Simulation summary

| compound | space group | case | method | remark | result | experiment |
|---|---|---|---|---|---|---|
| Ba1 Ge2 Pd1 Rh1 | I-4m2 | neutral germanium-on-rhodium antisite defect (Ge(Rh)), periodic cell with 25 atoms | r²SCAN | - | density of states within about 0.4 eV of the Fermi level 0.487 states/eV per atom | - |
| Ti1 V3 | P4/nmm | (100) facet, 6.0 Å thick | GGA-PBEsol | - | work function 3.72 eV | - |
| Bi1 Ca2 Sb1 | R3m | neutral bismuth self-interstitial (Bi(i)), 32-atom simulation cell, with respect to the elemental phases | PET-OMAD-S (machine-learned potential) | - | formation energy 0.50 eV | - |
| Al3 Sc2 Zn1 | Pmm2 | neutral scandium vacancy (V(Sc)) (next to 10 Al, 2 Sc and 2 Zn), periodic cell with 36 atoms | r²SCAN | - | mean outward shift of the defect site's first shell of neighbours -0.014 Å; largest shift of a host atom 0.173 Å | - |
| CaCo2Si2N | I4/mmm | P substituting for N, 1 in 5 | HSE | - | density of states within about 0.4 eV of the Fermi level 0.289 states/eV per atom | - |
| RuNi2Cu2Al5 | - | (110) film, about 8 Å thick (on the ordered crystal's own axes), with Ti for the outermost Al | HSE12s | - | calculated band gap 0.00 eV | - |
| Cu9 In2 Zr1 | R-3m | neutral copper vacancy (V(Cu)) (site 2 of 3), 36-atom simulation cell, with respect to the elemental phases | MACE-MPA-0 (machine-learned potential) | - | formation energy 1.02 eV | - |
| Ac2MnO2Se2 | P-1 | neutral Se interstitial, 28-atom cell | HLE17 | - | net spin moment of the cell 0.013 μB; largest spin moment on one atom 4.523 μB | - |
| As3 Ga2 In4 P3 | Pm | - | GGA-PBEsol | - | calculated gap between filled and empty levels 0.059 eV | - |
| ZrAu2Al2 | P4/nmm | (100) surface, 6.1 Å film | HSE | - | calculated band gap 0.00 eV | - |
| Mo1 Ta3 | P4/nmm | (101) facet, 9.4 Å thick | r²SCAN | - | surface energy 3.01 J/m2 | - |
| Cr2 Pt4 Rh3 | C2/m | (001) facet, 15.3 Å thick | vdW-DF-cx | not the ground state | net magnetic moment 0.36 μB/atom | - |
| Al2 Fe1 Mn4 V1 | P4/mmm | - | r²SCAN | doubtful | density of states within about 0.4 eV of the Fermi level 0.473 states/eV per atom; spin polarisation near the Fermi level -1.50 %; largest spin moment on one atom 3.166 μB | - |
| orthorhombic BeSiN2 | Pna21 | Se substituting for Be, 25% Se | r2SCAN+D3(BJ)-ATM | - | calculated widest gap near the Fermi level 1.613 eV; calculated gap between filled and empty levels 1.613 eV | - |
| C1 N7 Zr8 | P4/mmm | neutral nitrogen vacancy (V(N)) (site 3 of 4), 32-atom simulation cell, with respect to the elemental phases | r2SCAN+SOC | doubtful: it includes the strain energy of another functional's geometry | formation energy 3.72 eV | - |
| V2FeNiSn2 | I-42d | - | MACE-MPA-0 (machine-learned potential) | - | shear modulus (Hill average) 34.14 GPa; Young's modulus (Hill average) 93.89 GPa; elastic constant C11 204.8 GPa; elastic constant C12 85.19 GPa; elastic constant C13 82.51 GPa; elastic constant C33 217.1 GPa | - |
| In1 S6 Sc3 | R3 | - | HSE | - | calculated widest gap near the Fermi level 2.413 eV; calculated gap between filled and empty levels 2.413 eV | - |
| Ge2 Zr3 | P4/mbm | neutral zirconium vacancy (V(Zr)) (4-fold site), periodic cell with 30 atoms | GGA-PBEsol | - | density of states within about 0.4 eV of the Fermi level 0.663 states/eV per atom | - |
| Cu1 Sc2 Si3 | Fmmm | yttrium dopant on a scandium site (Y(Sc)) (next to 2 Cu and 10 Si), substitution level 1/12 | PET-OMAD-S (machine-learned potential) | - | substitution energy -0.26 eV | - |
| Hf1 Ti4 W1 | Cmmm | - | r²SCAN | - | volume 17.9 Å³/atom | - |
| Ag1 As1 S1 | Pnma | (001) facet, 14.8 Å thick | DFT-LDA | doubtful: it includes the strain energy of another functional's geometry | surface energy 0.90 J/m2 | - |
| Cr4AlGeC2 | P-6m2 | - | GGA-PBEsol | - | lowest optical phonon at the zone centre (negative if imaginary) 90.66 cm⁻¹ | - |
| Fe1 Na4 O3 | Cc | neutral sodium vacancy (V(Na)) (site 1 of 4), 32-atom simulation cell, with respect to the elemental phases | GGA-PBEsol | - | formation energy 1.23 eV | - |
| Br6 Mn2 Pb1 | C2/m | atomically thin sheet, 1L | SevenNet-0+D3(BJ) (machine-learned potential) | - | formation energy -1.02 eV/atom | - |
| Nb3Pd | Cmmm | (010) surface, 8.7 Å film | GGA-PBEsol | - | work function 4.46 eV | - |
| Ag1 P1 Rb2 S4 | P-1 | neutral rubidium vacancy (V(Rb)) (7-fold site), periodic cell with 32 atoms | r²SCAN | - | calculated widest gap near the Fermi level 2.681 eV; calculated gap between filled and empty levels 0.000 eV | undoped Ag1 P1 Rb2 S4 (P-1): band gap 2.6 eV (298 K, diffuse reflectance) |
| calcium metaniobate | C2/m | (010) facet, 7.6 Å thick | HSE12s | - | ionization energy 7.93 eV | - |
| Cs2Po5 | C2/m | - | GGA-PBEsol | - | lowest optical phonon at the zone centre (negative if imaginary) 24.36 cm⁻¹ | - |
| Bi1 In4 Te2 | I4_1/amd | antimony dopant on a bismuth site (Sb(Bi)), substitution level 1/4 | HSE | - | calculated gap between filled and empty levels 0.000 eV | - |
| Sn2Si4C3Ge3 | P1 | neutral Si vacancy (site 4 of 4), 24-atom cell | r²SCAN | - | largest shift of a host atom 1.775 Å | - |
| Ba1 Cd3 Pb2 Sr2 Te8 | C2/m | - | r²SCAN | - | density 6.303 g/cm³; mean distance to the nearest neighbour 3.184 Å; lattice constant a 15.88 Å; lattice constant b 9.209 Å; lattice constant c 9.184 Å; β of the conventional cell 125.1 ° | - |
| Al2 Ga3 N6 Sc1 | P-4m2 | neutral aluminum vacancy (V(Al)), periodic cell with 48 atoms | DSH | doubtful | calculated widest gap near the Fermi level 1.980 eV | - |